At the DD-r2SCANH level, Ra2AsI (space group R-3m, No. 166) shows a computed band gap of 2.5 eV.
At the HSE06+D3 level, HfS2 (space group R-3m, No. 166) shows a computed band gap of 1.9 eV. In experiments on HfS2 (P-3m1), the band gap is 2.06 eV (20 K, transmittance and thermoreflectance).
According to DFT-r2SCAN, CaMg3O2S2 (space group C2, No. 5) has a mean atomic volume of 17 Å^3/atom.
At the DFT-PBEsol level, ordered Ga0.5Al0.5As0.5Sb0.5 (space group Pmm2, No. 25) (biaxially strained by -1.5% in the (001) plane, cell otherwise fixed) (remark: doubtful: the gap is so narrow that the bands may be crossed or inverted) shows a computed band gap of 0.1 eV.
At the DFT-PBEsol level, BaMoO4 (space group P2_1/m, No. 11) shows a Hill shear modulus of 15.15 GPa, a polycrystalline Young's modulus (Hill) of 40.31 GPa, an energy relative to the I41/a phase of 50.72 meV atom⁻¹, a Poisson's ratio νH in the Hill approximation of 0.330 and a longitudinal wave velocity of the polycrystalline aggregate of 3.497 km s⁻¹.
According to HISS, LaScS2 (space group R-3m) (on the lattice of LaYS2) has a N(E) within ~0.2 eV of EF of 0.392 states/eV per atom and an average electron speed at the Fermi level of 6.047 10⁵ m/s.
According to DFT-HSE06, Rb2TlGaSe6 (space group Cm, No. 8) has a formation energy from the elements of -0.5 eV per atom.
At the TM level, Zr2SnPtS8 (space group P3m1, No. 156) shows a conduction-band effective mass of 0.64 mₑ.
At the DFT-PBEsol level, ordered InAl0.5Ga0.5Se3 (space group P1, No. 1) (remark: without LO-TO splitting) shows a highest Γ-point phonon frequency of 395 cm-1.
At the TM level, KRhTe2 (space group R-3m, No. 166) shows a mean atomic volume of 27 Å^3/atom.
At the PET-OMat-S (machine-learned potential) level, AgCuIn2Te4 (space group I-42m) (+2% biaxial strain in the (001) plane, other dimensions held) shows a strain energy of 6.791 meV atom⁻¹ and a mean in-plane normal stress in the tension-positive convention of 1.570 GPa.
According to DFT-PBEsol, Pb4CGe3 (space group Amm2, No. 38) has a formation energy from the elements of 0.5 eV per atom.
According to r2SCAN+SOC, Au4In7Pd (space group P-43m, No. 215) has a N(E) within ~0.4 eV of EF of 0.386 states/eV per atom.
According to LAK, MnPd2Pb (space group Fm-3m, No. 225) (biaxially strained by +2.4% in the (001) plane, cell otherwise fixed) has a N(E) within ~0.2 eV of EF of 0.395 states/eV per atom, an average electron speed at the Fermi level of 7.648 10⁵ m/s, a spin polarisation in the vicinity of the Fermi level of -14.78 %, a maximum atom-resolved spin moment of 4.354 μ_B, a strain energy of 10.37 meV atom⁻¹ and a mean in-plane normal stress in the tension-positive convention of 3.575 GPa.
At the Stillinger-Weber (force field) level, Cd7S2Se3Te2 (space group R3m, No. 160) shows a compression modulus of 51 GPa.
According to DFT (LDA), ZrTiS4 (space group P-3m1) has a computed min. direct gap of 0.326 eV.
At the DFT-HSE06 level, ordered In0.2Al0.8P (space group R3m, No. 160) (P = 4.5 GPa) shows a mean atomic volume of 20 Å^3/atom.
At the rSCAN level, TaMoCN (space group P-3m1, No. 164) shows a formation energy from the elements of -0.5 eV per atom.
According to DFT-r2SCAN, BaV2O6 (space group Pbam, No. 55) has a mean atomic volume of 13 Å^3/atom.
According to DFT-r2SCAN, Zr2N2O (space group C2/m) (remark: without LO-TO splitting) has a highest Γ-point phonon frequency of 695 cm-1.
At the DFT (LDA) level, B19 MoIr (space group Pmma, No. 51) shows a N(E) within ~0.2 eV of EF of 0.670 states/eV per atom and an average electron speed at the Fermi level of 5.793 10⁵ m/s.
At the DD-r2SCANH level, Cd2HgAsI3 (space group Pm, No. 6) shows a computed band gap of 2.2 eV.
According to DFT-HSE06, CaIn2P2 (space group R-3m, No. 166) has a computed band gap of 1.1 eV.
According to PET-MAD-S 1.6 (machine-learned potential), KLiZrF6 (space group P312) has a compression modulus of 30 GPa.
At the DFT-PBEsol level, BaSrIn (space group F-43m, No. 216) shows a mean atomic volume of 45 Å^3/atom.
According to LDA+U, ReO3-type ScF3 has a computed band gap of 6.1 eV.
At the revM06 level, RbLaTl2I6 (space group R3, No. 146) (remark: doubtful: it relaxed to a cell whose proportions differ from the given one's by over 8%) shows a mean atomic volume of 50 Å^3/atom.
At the r2SCAN+rVV10 level, CaCu2Sn (space group R-3m) shows a mean atomic volume of 20 Å^3/atom.
At the PET-MAD-S 1.6 (machine-learned potential) level, SrIrCuZn (space group R3m, No. 160) shows a Hill shear modulus of 31.12 GPa, a polycrystalline Young's modulus (Hill) of 81.66 GPa, a c11 of 174.6 GPa, a c12 of 81.72 GPa, a c13 of 19.26 GPa and a c33 of 105.8 GPa.
At the DFT-HSE06 level, ScW2B4 (space group Immm, No. 71) shows a mean atomic volume of 10 Å^3/atom.
At the DFT-HSE06 level, NbMoSi4 (space group C2/m, No. 12) shows a N(E) within ~0.2 eV of EF of 0.226 states/eV per atom.
According to SOGGA, CaPbScIn (space group F-43m, No. 216) has a compression modulus of 51 GPa.